Calculated properties

Within DFT (LDA), Ti2SeS in Pmc2_1 (1/1 superlattice) is found to have a volume per atom of 15.4 Å^3/atom.
A two-dimensional structure of MoTe2 was studied in HSE06@PBE (remark: doubtful: the step to a band edge, which was taken from another method's bands, may not hold here), where its electron affinity equals 3.32 eV.
Within PET-MAD-S 1.6 (machine-learned potential), TaNbC2 in P321 is found to have a bulk modulus B0 of 266 GPa.
Au2CuIn in Pmmm was studied in DFT-PBE, where its E_f equals -0.08 eV/atom.
CrNi3 in Pmmn was studied in AM05 (remark: not the ground state), where its net magnetic moment μ equals 0.00 Bohr magnetons per atom.
VSnSe2S2 in P3m1 (2 + 2 superlattice) was studied in RPBE, where its electronic density of states near the Fermi level (within about 0.4 eV) equals 0.461 states/eV per atom, its spin polarisation of the electronic states near the Fermi level equals 71.72 % and its largest atomic spin magnetic moment equals 1.139 μB.
Within PW91, ZnCdHg2S4 in Pm (1 + 1 superlattice) is found to have a volume per atom of 25.1 Å^3/atom.
Within rev-vdW-DF2, a two-dimensional structure of SnBiSbS4 (2L, θ = 180°, S atop S) is found to have a theoretical bandgap of 0.63 eV.
Ta2SnPbS4 in P-6m2 (2/2 superlattice) was studied in DFT-PBE (remark: doubtful), where its electronic density of states near the Fermi level (within about 0.4 eV) equals 0.309 states/eV per atom.
W2CrMoN4 in P-3m1 (1/1 superlattice) was studied in DFT (r2SCAN) (remark: doubtful), where its theoretical bandgap equals 0.00 eV.
ScAlO3 in Pm-3m was studied in SevenNet-l3i5 (machine-learned potential), where its volume per atom equals 9.7 Å^3/atom. When ScAlO3 (Pnma) is measured, the volume is 9.30 Å³/atom (283 K, diffraction).
KNbO3 in Amm2 was studied in DFT-PBE, where its theoretical bandgap equals 2.20 eV.